Computed values

monoclinic indium copper tin antimonide (In2Cu3SnSb3) in Cm, +1.5% axial strain in the [010] direction by r2SCAN meta-GGA → cell volume per atom 22 Å³/atom
Ti2Cu3 in I4/mmm, -0.5% biaxial strain in the (001) plane by DFT (PBEsol) → cell length a 3.075 Å, lattice constant c 14.10 Å, density ρ 7.134 g/cm^3, mean nearest-neighbor separation 2.568 Å, distance from copper to the closest atom in its first coordination shell 2.507 Å, distance from Cu to its farthest first-shell neighbor 3.075 Å [observed: unstrained Ti2Cu3 (I4/mmm): a = 3.13, c = 13.95 Å]
orthorhombic intermetallic Mo5Ag3 in Cmm2 by PET-OMat-S (machine-learned potential) → frequency of the lowest Γ-point optical mode (negative values denote imaginary frequencies) -44.29 cm⁻¹
rhombohedral tantalum silver carbide (Ta2Ag2C) in R-3m by r2SCAN meta-GGA → DOS within ~0.2 eV of E_F 0.502 states/eV per atom, Voigt–Reuss–Hill shear modulus 46.69 GPa, VRH Young's modulus 127.7 GPa, elastic modulus C11 248.6 GPa, elastic modulus C12 148.3 GPa, elastic modulus C13 108.6 GPa
monoclinic intermetallic La3Co2Zn2 in C2/m by r2SCAN meta-GGA → DOS within ~0.2 eV of E_F 0.731 states/eV per atom
tetragonal intermetallic FePt3 in I4/mmm, +1.5% (001) biaxial strain, out-of-plane dimension fixed by HSE12s → net magnetization 1.3 μ_B/atom [observed: unstrained Fe0.25Pt0.75 (alloy, Fm-3m): saturation moment per atom 0.94 μB (4.2 K, magnetization)]
monoclinic intermetallic AlCu6 in C2/m by MACE-MPA-0 (machine-learned potential) → cell volume per atom 12 Å³/atom
monoclinic intermetallic Sr2AgTl in P2_1/m by PET-OMat-S (machine-learned potential) (remark: doubtful: it relaxed to a cell whose proportions differ from the given one's by over 8%; without LO-TO splitting) → top zone-centre optical mode 108 cm⁻¹
cubic lanthanum nickel oxide (LaNi7O12) in Im-3, at 3 GPa by HSE06 hybrid DFT → net magnetization 0.3 μ_B/atom
NaAlSe2 in I-42d by r2SCAN meta-GGA → electron effective mass 0.24 m₀
tetragonal tantalum cobalt silicide (TaCo4Si5) in P4/mmm by r2SCAN meta-GGA → DOS within ~0.2 eV of E_F 0.574 states/eV per atom, Voigt–Reuss–Hill shear modulus 50.58 GPa, VRH Young's modulus 141.4 GPa, elastic modulus C11 285.6 GPa, elastic modulus C12 219.4 GPa, elastic modulus C13 176.4 GPa
Ga3Al2P4Sb in Imm2, +4.5% biaxial strain in the (001) plane, other dimensions held by DFT (PBEsol) (remark: doubtful) → direction-averaged hole mass m_h (harmonic mean) 0.192 m₀
rhombohedral strontium lanthanum tantalum oxide (Sr2LaTaO6) in R-3, lattice fixed to that of Ba2LaTaO6 by r2SCAN meta-GGA → Voigt–Reuss–Hill shear modulus 51.19 GPa, VRH Young's modulus 131.0 GPa, elastic modulus C11 183.7 GPa, elastic modulus C12 74.98 GPa, elastic modulus C13 51.68 GPa
HfWO4 in P-421m by TPSS → DOS within ~0.4 eV of E_F 0.367 states/eV per atom
cubic C2 Ge1 N4 in Pn-3m by r2SCAN meta-GGA → cell volume per atom 23 Å³/atom
monoclinic sodium lithium lead sulfide (NaLiPb2S3) in Cm by HSE12s+SOC → theoretical min. direct gap 1.701 eV, direction-averaged hole mass m_h (harmonic mean) 1.436 m₀
keatite (silicon dioxide), +1.2% shear deformation between [001] and [110] by HSE06 hybrid DFT → theoretical bandgap energy 7.5 eV [observed: unstrained SiO2 (quartz, P3121): band gap 9.0 eV (approximate)]
Fe2Co4Si3Ge in Pmm2, -1% uniaxial strain along [001] by r2SCAN meta-GGA → net magnetization 0.6 μ_B/atom
zincblende zinc(II) sulfide in F-43m by Stillinger-Weber (force field) → energy difference ΔE with respect to the wurtzite phase 0.000 meV atom⁻¹
trigonal Pb1 S5 Se1 Zn5 in P3m1 by DFT (PBEsol) → direction-averaged hole mass m_h (harmonic mean) 0.530 m₀
trigonal tin lead silicide (Sn6Pb5Si5) in P3m1, lattice fixed to that of Sn6Ge5Si5 by DFT (PBEsol) → DOS within ~0.4 eV of E_F 0.252 states/eV per atom
monoclinic Pt4 Rb2 S5 Se1 in Cm by DFT (PBEsol) (remark: doubtful: two programs disagree under PBEsol) → direction-averaged hole mass m_h (harmonic mean) 2.040 m₀
tetragonal lanthanum gallium oxide (La4Ga2O) in I4/mmm by DFT (PBEsol) (remark: without LO-TO splitting) → top zone-centre optical mode 375 cm⁻¹
LaY2Sc3O9 in Cm by GW (G0W0@HSE06) → theoretical min. direct gap 5.663 eV
Au6Pd2Sn3Sb in Pmm2, on the lattice of Ni6Pd2Sn3Sb by DFT (PBEsol) → DOS within ~0.4 eV of E_F 0.350 states/eV per atom
FeZr2Ga2 in P4/mbm by optB88-vdW (remark: doubtful: it includes the strain energy of another functional's geometry) → enthalpy of formation -0.4 eV per atom
V2Co4PtGeSi4 in I4mm, at 7.5 GPa by r2SCAN meta-GGA → DOS within ~0.4 eV of E_F 0.397 states/eV per atom, spin polarisation in the vicinity of the Fermi level 25.43 %, maximum atom-resolved spin moment 0.720 μB
A15 Mo3Sn in Pm-3n by r2SCAN meta-GGA → bulk modulus K 231 GPa
Hf5ZrRh4 in P4/mmm by PET-OMat-S (machine-learned potential) → enthalpy of formation -0.7 eV per atom
orthorhombic elemental nitrogen in Immm, at 3 GPa by DFT-LDA (remark: doubtful) → direction-averaged hole mass m_h (harmonic mean) 3.343 m₀
rhombohedral strontium orthovanadate in R-3m by MACE-MPA-0 (machine-learned potential) → cell volume per atom 15 Å³/atom [observed: volume 14.10 Å³/atom (diffraction)]
monoclinic Ba4 O7 Ru2 S1 in C2/m by DFT (PBEsol) → bulk modulus K 113 GPa